First-principles data

trigonal H₂Ca₂O₃ [#164] / HSE06 / mean electron mass: 0.50 electron masses
rhombohedral Sr₂CuO₂I [#166], (0001) biaxial strain, ε = -1.6% / PBEsol / energy relative to the unstrained cell: 4.170 meV/atom / mean in-plane stress, positive in tension: -1.677 GPa
KReBr6 [R-3], -1% biaxial strain in the (0001) plane / r2SCAN / strain normal to the (0001) plane: 0.725 %
tetragonal Rb₂ZnSnTe₄ [#121] / r2SCAN / volume: 36.0 Å³ per atom
tetragonal ordered Hg₀.₅Zn₀.₅O [#141] / LDA / density of states within about 0.2 eV of the Fermi level: 0.125 states/eV per atom
trigonal MgBeCd₄Se₆ [#156] / r2SCAN / mean electron mass: 0.14 electron masses
triclinic C₆H₈Al₂O₄ [#2], under 1.5 GPa / rVV10 / volume: 9.2 Å³ per atom
ZnInGaSnN4 [Aem2], Cm order with 100% unlike pairs / PET-OMat-S (machine-learned potential) / shear modulus (Hill average): 70.23 GPa / Young's modulus (Hill average): 179.6 GPa / highest zone-centre vibration of the computed cell: 618.8 cm⁻¹ / energy relative to the Pm order: -36.64 meV/atom / Poisson's ratio (Hill average): 0.278 / longitudinal speed of sound in a polycrystal: 5.999 km/s
C9H5N [P-1], at 1 GPa / GW (G0W0 from r2SCAN) / calculated band gap: 5.03 eV
monoclinic Cs₅AuCl₄ [#12] / HSE03 / calculated smallest direct gap: 3.899 eV
CSe2 [Pnma] / HSE06+D3 / calculated smallest direct gap: 3.432 eV
NiVO4 [C2/m] / LDA (remark: doubtful: it includes the strain energy of another functional's geometry) / energy of formation: -2.00 eV per atom
trigonal HfZrWSe₆ [#149] / r2SCAN / calculated band gap: 0.00 eV
triclinic C₁₈H₁₀Cl₂ [#2], under 6 GPa / r2SCAN+D3(BJ) / volume: 8.4 Å³ per atom [measured: C18H10Cl2 (P-1) at ambient pressure: volume 10.80 Å³/atom (293 K, diffraction)]
triclinic C₁₀H₄N₂S₂ [#2], (010) biaxial strain, ε = -1% / r2SCAN+D3(BJ) / energy relative to the unstrained cell: 0.174 meV/atom / mean in-plane stress, positive in tension: -0.203 GPa
Hg3ZnS4 [Amm2] / SOGGA11 / energy of formation: -0.27 eV per atom
orthorhombic LiTaS₃ [#62], +3% biaxial strain in (010), no Poisson relaxation / CAM-B3LYP / calculated smallest direct gap: 4.603 eV
tetragonal Hg₂Be₃S₄Se [#119] / PET-MAD-S 1.6 (machine-learned potential) / energy of formation: -0.72 eV per atom
C6Cl6 [P21/c], +1% biaxial strain in the (100) plane / HSE06+D3 (remark: doubtful) / mean electron mass: 3.67 electron masses
rhombohedral In₆GaAs₇ [#146] / LDA / volume: 27.0 Å³ per atom
cubic CrIr₃ [#221], uniaxially strained by +0.75% along [111] / PBEsol+DMFT / largest lasting moment of a d shell in the paramagnet: 1.117 μB / largest instantaneous moment of a d shell: 2.321 μB / mass enhancement of the quasiparticles: 1.822
rhombohedral PdNiF₆ [#148], two-up, two-down spin sequence / LDA / net moment: 0.00 μB per atom [measured: PdNiF6 (LiSbF6 type, R-3): saturation moment per atom 0.177 μB (4.2 K, magnetization vs 1/H)]
MgHg3S4 [R3m], +2.4% biaxial strain in the (0001) plane, other dimensions held / M06-SX / calculated smallest direct gap: 0.997 eV
rhombohedral Mg₂HfSbO₆ [#146] / rMS-RPBEl / volume: 11.9 Å³ per atom
Ti8MnWCo2 [C2/m], +4.5% shear strain between [100] and [010] / HSE06 / density of states within about 0.4 eV of the Fermi level: 0.809 states/eV per atom
rhombohedral Na₂ZnMnCl₆ [#146], fixed Na₂CdMnCl₆ cell / HSE06 / net moment: 0.50 μB per atom
CsCl-type PuSe / SevenNet-0 (machine-learned potential) / bulk modulus: 96 GPa [measured: PuSe (Fm-3m): bulk modulus 98 GPa]
Nb2AsP [Cm], +1.5% uniaxial strain along [001] / SevenNet-0 (machine-learned potential) / energy relative to the unstrained cell: 1.823 meV/atom / uniaxial stress, positive in tension: 2.239 GPa
orthorhombic InS [#58], [100] axis strained by +3%, remaining dimensions unchanged / HSE06 / calculated band gap: 2.67 eV [measured: unstrained InS (orthorhombic, Pnnm): band gap 2.11 eV (single crystal, 10 K, optical absorption)]
monoclinic C₂₉H₂₃OP [#9], under 1 GPa / rVV10 / volume: 9.4 Å³ per atom [measured: C29H23OP (Cc) at ambient pressure: volume 10.57 Å³/atom (273 K, diffraction)]
orthorhombic TiMoCo [#44], fixed WMoCo cell / vdW-DF-cx / density of states within about 0.2 eV of the Fermi level: 1.133 states/eV per atom / mean Fermi velocity: 2.395 10⁵ m/s
tetragonal VPd₅As [#123] / HSE06 (remark: doubtful: the cell isn't fully relaxed) / density of states within about 0.2 eV of the Fermi level: 0.273 states/eV per atom / spin polarisation near the Fermi level: 45.50 % / largest spin moment on one atom: 2.187 μB